Calculated properties

crystal  space group  functional  remark  result  experimental value
PrMg₄Zn  R3m, rhombohedral  DFT (r2SCAN)  4f moments left out  magnetic moment 0.00 μB per atom  -
Na₄SrSI₄  Pmmn, orthorhombic  hybrid DFT (HSE06)  -  calculated band gap 4.30 eV  -
Pu₅Nb₂O₁₂  C2/m, monoclinic  DFT (r2SCAN)  the magnetic order is undecided  magnetic moment 1.26 μB per atom  -
Ni₂ZnSn  Fm3̄m, cubic  DFT (PBE)  -  magnetic moment 0.00 μB per atom  -
CsReBr₂Cl₂  C2/c, monoclinic  hybrid DFT (HSE06)  -  calculated least direct gap 3.12 eV  -
CuMo6S8  R-3  DFT (r2SCAN)  -  magnetic moment 0.00 μB per atom  -
YPd2Ga  Pnma  DFT (PBE)  -  calculated band gap 0.00 eV  -
Sm₂O₂Se  P3̄m1, trigonal  hybrid DFT (HSE06)  4f levels left out  calculated band gap 3.12 eV  -
CuCoF₆  C2, monoclinic  r2SCAN+U  -  volume 10.8 Å³ per atom  -
NiCr₂S₂Cl₄  P1̄, triclinic  r2SCAN+rVV10  -  density 3.43 g/cm³; cohesive energy 3.83 eV/atom  -
KCuFeSe₂  Cccm, orthorhombic  DFT (r2SCAN)  -  largest atomic moment 3.28 μB; magnetisation 0.00 T; lead of parallel spins over the best other order -26 meV per magnetic atom  -
Sb₂N₂Se₃F₁₂  P1, triclinic  r2SCAN+D4  -  magnetic moment 0.00 μB per atom  -
Ni2B  I4/mcm  DFT (r2SCAN)  -  mismatch between the filled Ni d states and copper's 0.75 eV  -
TaAsF₈  P1, triclinic  r2SCAN+D4  -  density 4.55 g/cm³; energy above competing phases 27 meV/atom  -
NaBiS2  I41/amd  DFT (PBE)  -  calculated band gap 0.88 eV  NaBiS2 (alloy, Fm-3m): band gap 1.4 eV (nanostructure, optical absorption)
KVWCl6  P3  r2SCAN+U  -  density 3.05 g/cm³; energy above competing phases 18 meV/atom  -
AuAlO₂  I4̄m2, tetragonal  hybrid DFT (HSE06)  -  calculated band gap 2.16 eV  -
K2SbCl6  P-1  DFT (r2SCAN)  -  electronic permittivity by r2SCAN 3.23  -
AlPuO₂(OH)₄·2H₂O  C2, monoclinic  r2SCAN+rVV10  -  density 4.84 g/cm³; cohesive energy 4.45 eV/atom  -
Y₄Hf₃O₁₂  P1̄, triclinic  DD-r2SCANH with spin-orbit coupling  -  excess of the least direct gap over the band gap by DD-r2SCANH 0.02 eV  -
CaV₂N₂  R3̄m, rhombohedral  DFT (r2SCAN)  -  volume 11.7 Å³ per atom  -
BeTeO₄  I4̄, tetragonal  hybrid DFT (HSE06)  -  formation energy -1.38 eV per atom  -
Sc₃FeAl₃Si₂  P6̄2m, hexagonal  DFT (r2SCAN)  -  formation energy -0.65 eV per atom  -
BaSiB₂O₆  P2₁/c, monoclinic  DFT (r2SCAN)  -  formation energy -2.96 eV per atom  -